Calculations on FeCo3 in Pmm2 (-1% biaxial strain in the (010) plane) with PBE yield a mean atomic volume of 11 Å³ per atom.
Calculations on Cu6SnMoS8 in Pm (+0.5% biaxial strain in the (001) plane) with PBEsol yield a mean atomic volume of 18 Å³ per atom.
With PBE+D3(BJ), we obtain for 1T-HfS2 (under biaxial strain of +3% in the (0001) plane) a mean atomic volume of 23 Å³ per atom.
Calculations on K2TaNbO6 in Amm2 with PBEsol yield a mean atomic volume of 20 Å³ per atom.
With PBE+D3(BJ), we obtain for InAlO3 in R3m a mean atomic volume of 11 Å³ per atom.
With PBEsol, we obtain for Fe3Pt4Ni5 in Pmmm (+2.4% uniaxial deformation along [001]) a mean atomic volume of 12 Å³ per atom.
With GFN1-xTB (tight binding), we obtain for AlGaPAs in I212121 a mean atomic volume of 22 Å³ per atom.
Calculations on Al4TeSeS2 in P3m1 (under biaxial strain of +0.5% in the (0001) plane) with SevenNet-l3i5+D3(BJ) (machine-learned potential) yield a mean atomic volume of 25 Å³ per atom.
With optB88-vdW, we obtain for InGaSe2 in P-3m1 a mean atomic volume of 28 Å³ per atom.
With PBE, we obtain for rutile FeF2 (+1% uniaxial deformation along [001]) a mean atomic volume of 12 Å³ per atom. As measured, unstrained FeF2 (P42/mnm) has a volume of 12.16 Å³/atom (diffraction).
With SevenNet-0 (machine-learned potential), we obtain for In3Na5O4 in C2/m a mean atomic volume of 18 Å³ per atom.
Calculations on fluorite CdF2 in Fm-3m (under biaxial strain of +2.4% in the (111) plane) with PBE yield a mean atomic volume of 14 Å³ per atom. Measurements on unstrained CdF2 (Fm-3m) find a volume of 13.03 Å³/atom (diffraction).
Calculations on PbZnSe2 in R-3m with PET-MAD-S 1.6 (machine-learned potential) yield a mean atomic volume of 24 Å³ per atom.
Calculations on WMo in Cmmm (+1.6% biaxial strain in the (100) plane) with r2SCAN yield a mean atomic volume of 16 Å³ per atom.
With LDA, we obtain for TaSF2 in P4/mmm a mean atomic volume of 19 Å³ per atom.
Calculations on Tl6SiGeF14 in Cmmm (under 1.5 GPa) with PBEsol yield a mean atomic volume of 16 Å³ per atom.